{"compound": "Sn4SiGe5", "space_group": "Imm2", "method": "DFT-PBE", "density of states within about 0.2 eV of the Fermi energy [states/eV per atom]": 0.102}
{"compound": "monoclinic Ag3 Ca2 Ga3", "space_group": "Pm", "system": "-1.5% isotropic strain within the (010) plane", "method": "vdW-DF2", "density of states within about 0.2 eV of the Fermi energy [states/eV per atom]": 0.482}
{"compound": "orthorhombic Al2 Cu1 Ni1", "space_group": "Imm2", "system": "uniaxial strain ε = -0.5% along [001]", "method": "DFT-PBEsol", "density of states within about 0.2 eV of the Fermi energy [states/eV per atom]": 0.379, "average band velocity magnitude at EF [10⁵ m/s]": 6.692, "ΔE vs. the undeformed cell [meV per atom]": 0.205}
{"compound": "monoclinic Co1 Ge1 Pd3 Si3", "space_group": "Pm", "system": "at a pressure of 4 GPa", "method": "DFT-PBE", "density of states within about 0.2 eV of the Fermi energy [states/eV per atom]": 0.291}
{"compound": "tetragonal Li1 O1", "space_group": "P4₂/mmc", "method": "DFT (r2SCAN)", "density of states within about 0.2 eV of the Fermi energy [states/eV per atom]": 0.364, "average band velocity magnitude at EF [10⁵ m/s]": 4.181}
{"compound": "FeI2", "system": "sheet", "method": "DFT-PBEsol", "density of states within about 0.2 eV of the Fermi energy [states/eV per atom]": 1.011, "spin polarisation near the Fermi level [%]": -98.13, "maximum local spin moment [μ_B]": 3.278}
{"compound": "rhombohedral Pd1 Sb2 Sn1", "space_group": "R3m", "method": "DFT-PBEsol", "density of states within about 0.2 eV of the Fermi energy [states/eV per atom]": 0.416, "average band velocity magnitude at EF [10⁵ m/s]": 7.047}
{"compound": "monoclinic Ge1 Si1 W1", "space_group": "Cm", "system": "uniaxial strain ε = +1% along [010]", "method": "DFT (r2SCAN)", "density of states within about 0.2 eV of the Fermi energy [states/eV per atom]": 0.108, "ΔE vs. the undeformed cell [meV per atom]": 1.782, "uniaxial stress (tension positive) [GPa]": 4.202}
{"compound": "tetragonal Al5 Cu1 Mo1 W1", "space_group": "P4/mmm", "system": "shear strain of +1.5% between the [110] and [001] directions", "method": "DFT (LDA)", "density of states within about 0.2 eV of the Fermi energy [states/eV per atom]": 0.119}
{"compound": "hexagonal Ga2 Sr1", "space_group": "P6/mmm", "method": "DFT (r2SCAN)", "density of states within about 0.2 eV of the Fermi energy [states/eV per atom]": 0.395, "average band velocity magnitude at EF [10⁵ m/s]": 5.699}
{"compound": "trigonal C3 Ge5", "space_group": "P3m1", "method": "DFT-PBE", "density of states within about 0.2 eV of the Fermi energy [states/eV per atom]": 0.265}
{"compound": "cubic SrRuO3", "space_group": "Pm-3m", "method": "vdW-DF-cx", "remark": "not the ground state", "density of states within about 0.2 eV of the Fermi energy [states/eV per atom]": 0.565, "spin polarisation near the Fermi level [%]": 6.47, "maximum local spin moment [μ_B]": 1.117, "expt.": "SrRuO3 (Pnma): ordered moment 1.4 μB (for Ru, neutron powder diffraction)"}
{"compound": "SbVSe4", "system": "sheet, -1.6% uniaxial strain in its plane, at right angles to a shortest lattice vector", "method": "DFT-PBEsol", "density of states within about 0.2 eV of the Fermi energy [states/eV per atom]": 0.498, "maximum local spin moment [μ_B]": 0.166, "ΔE vs. the undeformed cell [meV per atom]": 1.206, "uniaxial membrane stress (negative in compression) [N/m]": -0.887}
{"compound": "tetragonal Fe1 Ni1", "space_group": "P4/nmm", "system": "+2% isotropic strain within the (110) plane", "method": "DFT (r2SCAN)", "density of states within about 0.2 eV of the Fermi energy [states/eV per atom]": 0.839, "average band velocity magnitude at EF [10⁵ m/s]": 3.483, "spin polarisation near the Fermi level [%]": -65.42, "maximum local spin moment [μ_B]": 2.850, "expt.": "unstrained Fe0.5Ni0.5 (alloy, Fm-3m): ordered moment 2.6 μB (for Fe, neutron diffraction and magnetometry)"}
{"compound": "Sr2N", "space_group": "R-3m", "system": "+0.8% uniaxial strain along [0001]", "method": "WC", "density of states within about 0.2 eV of the Fermi energy [states/eV per atom]": 0.286, "average band velocity magnitude at EF [10⁵ m/s]": 5.200, "ΔE vs. the undeformed cell [meV per atom]": 0.293, "uniaxial stress (tension positive) [GPa]": 0.458}
{"compound": "monoclinic Ge1 Ni2 Pt2 Si3", "space_group": "Pm", "method": "MS2", "density of states within about 0.2 eV of the Fermi energy [states/eV per atom]": 0.299}